Task: estimate the PBE+U result for ErEu2Si4 [Cmcm].
Answer: volume 22.2 A^3/atom

Q: What does rigid-ion Morse (force field) give for rock-salt SrO [Fm-3m] (+1% uniaxial strain along [001])?
A: The volume is 17.1 A^3/atom.
When unstrained SrO (Fm-3m) is measured, the volume is 14.99 Å³/atom (diffraction).